First-principles data

- Pd8Al7Ga intermetallic (Cmmm, no. 65), mid pair: r2SCAN shortest Ga···Ga pair distance d_min 4.316 Å
- AuZn2Ga intermetallic, (110)-oriented film, with a thickness of about 7 Å: LDA average DOS within approximately ±0.2 eV of the Fermi level 0.267 states/eV per atom
- pyrochlore La2Sn2O7, Cr_Sn, 1 out of 8: PBEsol+U total spin magnetic moment of the cell 2 μB, largest single-site spin moment (m_max) 2.074 μB
- calcium tin oxide (Ca6Sn2O) (P-3m1, no. 164), (10-10)-oriented surface, d_slab = 11.9 Å: HSE06 conduction band minimum below the vacuum level 3.1 eV
- Sr3InO (Pm-3m), Ga substituting for In, 1 in 8: PET-OMat-S (machine-learned potential) substitution energy E_sub 0.4 eV
- PdPtSb2 (P-3m1), (10-10) surface, 10.7 Å film: rev-vdW-DF2 (remark: doubtful: it includes the strain energy of another functional's geometry) surface energy γ 0.9 J/m2
- In2Al2NAs3 (Amm2, no. 38), Al_As[0] (site 1 of 2), 32-atom supercell, elemental reference states: r2SCAN formation energy E_f 2.2 eV
- Ni8AgCu3Sn4 (P4/mmm), Ga substituting for Sn (next to 4 Ag, 2 Cu and 8 Ni), 1 in 8: PBEsol average DOS within approximately ±0.4 eV of the Fermi level 0.570 states/eV per atom
- BaAu4In6 (P-6m2), neutral Au vacancy (8-fold site), 33-atom cell, from the pure elements: SOGGA (remark: doubtful: it includes the strain energy of another functional's geometry) formation energy E_f 1.1 eV
- yttrium scandium tin oxide (Y2Sc4Sn3O2) (I4/mmm, no. 139), (101)-oriented surface, d_slab = 12.8 Å: vdW-DF2 calculated band gap 0.0 eV
- lithium lanthanum iron oxide (LiLa2FeO6) (R-3, no. 148), Br_Fe, 1 out of 4: r2SCAN (remark: not the ground state) total spin magnetic moment of the cell 9 μB, largest single-site spin moment (m_max) 2.460 μB
- orthorhombic CuGeO3: HSE06 (remark: not the ground state) calculated largest energy gap near the Fermi level 3.329 eV, calculated electronic gap between occupied and empty levels 3.329 eV, largest single-site spin moment (m_max) 0.775 μB [lab value: band gap = 3.5 eV (orthorhombic chain germanate, optical absorption)]
- Y4Zn3Sn intermetallic (R-3m, no. 166), Ca_Y (next to 1 Sn, 6 Y and 7 Zn), 1 out of 16: r2SCAN average DOS within approximately ±0.4 eV of the Fermi level 0.586 states/eV per atom
- β-OsP4(001), d_slab = 11.7 Å: HSE06 (remark: doubtful: it includes the strain energy of another functional's geometry) surface energy γ 1.8 J/m2
- scandium cobalt boride (Sc2Co6B) (Fm-3m, no. 225), B_Co[0], 36-atom supercell, elemental reference states: HSE06 (remark: doubtful: it includes the strain energy of another functional's geometry) formation energy E_f -9.6 eV
- Ga2SSeTe (Cm, no. 8): HSE06 electron effective mass m* 0.22 m₀
- Li2O (P42/mnm), (001) surface, 10.7 Å film: HSE06 calculated band gap 4.4 eV [lab value: bulk Li2O (Fm-3m): band gap = 8.0 eV]
- VCuZn6 intermetallic (P4/mmm, no. 123), Va_V[0], 32-atom supercell, elemental reference states: r2SCAN (remark: doubtful) formation energy E_f -0.1 eV
- Sr2YSbO6 (R-3), (11-20) surface, 5.9 Å film: r2SCAN surface energy γ 1.3 J/m2
- HgZn5Se3Te3 (Cm), I substituting for Te (site 2 of 3), 1 in 9: r²SCAN+D3(BJ)-ATM (remark: doubtful) substitution energy E_sub 0.8 eV
- Ba6Mg5Ag (Cmmm): PBEsol lowest zone-centre optic mode frequency (negative when imaginary) 24.12 1/cm
- manganese tungsten oxide (MnWO4) (Cmcm, no. 63): HSE06 (remark: not the ground state) lattice parameter a 5.867 Å, b 8.863 Å, c lattice constant 6.737 Å
- NbPt12Al3 intermetallic (P4/mmm, no. 123): v2-sregTM average DOS within approximately ±0.4 eV of the Fermi level 0.459 states/eV per atom
- ZrSe5 (Cmcm), sheet, 2 layers: rev-vdW-DF2 vacuum work function 5.2 eV
- YScAuAg intermetallic (P4mm, no. 99), (110)-oriented surface, d_slab = 4.9 Å: PBEsol vacuum work function 3.4 eV
- niobium chromium silicide (Nb2Cr3Si) (P6_3/mmc, no. 194), Ta_Nb, 25% Ta substitution: r2SCAN lattice parameter a 4.831 Å, c lattice constant 8.107 Å, average nearest-neighbor distance at the 16-coordinate dopant site 2.885 Å, relative change in volume per atom -0.196 %
- Au7Al5 intermetallic (C2/m, no. 12), Hg_Al (12-fold site), 1 out of 15: HSE06 average DOS within approximately ±0.4 eV of the Fermi level 0.223 states/eV per atom
- β1-Cu3Al (Fm-3m, cubic), Bi at the Al position, substitution level 1/8: r2SCAN lattice parameter a 5.853 Å, average nearest-neighbor distance at the 8-coordinate dopant site 2.663 Å, relative change in volume per atom 3.715 %
- La3Co3Bi (P63/m), (0001) surface, 6.3 Å film: PBEsol average DOS within approximately ±0.2 eV of the Fermi level 0.740 states/eV per atom, largest single-site spin moment (m_max) 0.000 μB
- CdZn2S2Te (P3m1, no. 156), Li_i[0], 24-atom simulation cell: r2SCAN max. displacement of host atoms 0.136 Å
- AuGaS2 (R-3m), (11-20) surface, 7.2 Å film: optPBE-vdW ionization energy 6.2 eV
- hexagonal Gd2O3 (P-3m1), Sc substituting for Gd, 1 in 12: r2SCAN total spin magnetic moment of the cell 77 μB, largest single-site spin moment (m_max) 6.751 μB